| Compound | Space group | Method | Atomic volume [Å³ per atom] | experiment |
|---|---|---|---|---|
| rhombohedral LiNbO2 (lithium niobium oxide) | #160 | r2SCAN+D3(BJ) | 9 | LiNbO2 (P63/mmc): volume = 9.66 Å³/atom (diffraction) |
| orthorhombic BeHgS2 (beryllium mercury sulfide) | #31 | PBEsol | 19 | - |
| orthorhombic PbZrO3 (lead zirconium oxide) | #38 | PBEsol | 14 | volume = 14.36 Å³/atom (diffraction) |
| BaPdBiSb | Cmcm | PBEsol | 29 | - |
| rhombohedral PtPd2Ge4 (platinum palladium germanide) | #166 | PBEsol | 17 | - |
| hexagonal Ti6Cd2P (titanium cadmium phosphide) | #189 | r²SCAN | 17 | - |
| monoclinic AlSnTe (aluminum tin telluride) | #12 | HSE06+D3(BJ) | 31 | - |
| tetragonal BaCaMg4Au6 intermetallic | #139 | PET-OMat-S (machine-learned potential) | 21 | - |